Computed values

[PBE] tetragonal Al6Co2Rh (P4/mmm), at 4 gigapascals: atomic volume = 15.2 Å3/atom
[PBE] PtNiAl2 (Pmn21), +0.5% biaxial strain in the (100) plane: maximum first-shell Pt–neighbour separation r_max = 2.792 Å, relative change in the (100) interplanar spacing = -0.446 %
[PBE] ReTiS2Se2, two-dimensional structure: average nearest-neighbour interatomic distance = 2.434 Å, separation of the outermost nuclei along the surface normal = 3.394 Å, lattice parameter along the a axis = 3.274 Å, cell parameter along the b axis = 5.748 Å, average nearest-neighbor distance at the 6-coordinate Ti site = 2.494 Å
[PBEsol+SOC] PtSe2, two-dimensional structure, +1% in-plane uniaxial strain perpendicular to the shortest lattice vector (remark: without LO-TO splitting): highest optical phonon frequency at Γ = 231 cm^-1
[PET-MAD-S 1.6 (machine-learned potential)] tetragonal Hg3S2Se (I-4m2), keeping the Cd3S2Se lattice: elastic stiffness constant C44 = 16.53 GPa, ν_H = 0.418, v_L (polycrystal) = 3.072 km s⁻¹, polycrystalline shear wave velocity = 1.153 km s⁻¹, Θ_D (elastic) = 130.8 K
[PBE+U] rutile CoF2: computed VBM–CBM gap = 3.82 eV
[PBE] monoclinic SnGeSi4As8 (Pm): mean radius of the first coordination shell around the arsenic site = 2.462 Å
[PBEsol] rhombohedral MnZnSeTe (R-3m), FM ordering: computed VBM–CBM gap = 0.00 eV
[r2SCAN] orthorhombic Cr4LiNa2O8 (Pmmn): highest spin moment of any atom = 2.750 μ_B
[PBEsol] tetragonal Cu3Fe (P4/mmm), +2.4% isotropic strain within the (001) plane: relative change in the (001) interplanar spacing = -3.338 %
[r2SCAN+D3(BJ)] ferroelectric NbLiO3 (R3c): harmonic mean of the directional hole effective masses = 1.937 m_e
[LDA] fcc Cd (remark: doubtful: it includes the strain energy of another functional's geometry): energy with respect to the hexagonal close-packed structure = 19.68 meV/atom
[PBEsol+U] Li6CoO4 (P42/nmc): atomic volume = 9.1 Å3/atom
[r2SCAN] rock-salt TiC (remark: without LO-TO splitting): highest optical phonon frequency at Γ = 509 cm^-1
[r2SCAN] Ti2Si3C5 (R3m), -2.4% biaxial strain in the (0001) plane: relative change in the (0001) interplanar spacing = 1.157 %
[PBEsol] MgAl2 (Fd-3m), +1.5% biaxial strain in the (001) plane: density of states N(E) averaged over approximately E_F ± 0.2 eV = 0.353 states/eV per atom, E_strained − E_unstrained = 2.113 meV/atom, mean in-plane stress (negative in compression) = 1.395 GPa
[LDA] orthorhombic As2O5 (Fdd2): computed E_g^dir = 2.148 eV
[LDA] PbGeO2 (Pnma): computed E_g^dir = 2.040 eV
[PET-OMat-S (machine-learned potential)] Li2BiNbO6 (R3) (remark: without LO-TO splitting): highest optical phonon frequency at Γ = 731 cm^-1
[PBEsol] trigonal GaSc2N3 (P-3m1): computed VBM–CBM gap = 0.69 eV
[PBE] CuZnAs (F-43m), -2% biaxial strain in the (001) plane: atomic volume = 17.3 Å3/atom
[PBE] orthorhombic AlNi2As (Pmc2_1), -2% isotropic strain within the (010) plane: atomic volume = 13.4 Å3/atom
[PBE] CdHgZn2S4 (Cm): atomic volume = 23.2 Å3/atom
[LDA] eskolaite (Cr2O3), [11-20], [1-100] shear strain component = +3.6%: net spin moment = 0.00 μ_B/atom
[PBEsol] gamma-TaNO: atomic volume = 13.4 Å3/atom [observed: volume 13.51 Å³/atom (diffraction)]
[PBE0] cubic TiSnBa2O6 (Fm-3m), +2% isotropic strain within the (001) plane: computed VBM–CBM gap = 4.65 eV
[rev-vdW-DF2] trigonal MoNbS3Se (P3m1): atomic volume = 19.1 Å3/atom
[PBE] orthorhombic NiPtTi2Si2 (Pmn2_1): computed VBM–CBM gap = 0.00 eV
[WC] hexagonal RuPdSi (P-62m), +2% isotropic strain within the (0001) plane: net spin moment = 0.11 μ_B/atom
[r2SCAN] LuGaPAs (Pmm2): computed E_g^dir = 1.057 eV
[vdW-DF2] orthorhombic Hf2NTe (Pmm2): formation enthalpy = -0.64 eV atom⁻¹
[LAK] cubic Ta4C (Pm-3m): density of states N(E) averaged over approximately E_F ± 0.2 eV = 0.750 states/eV per atom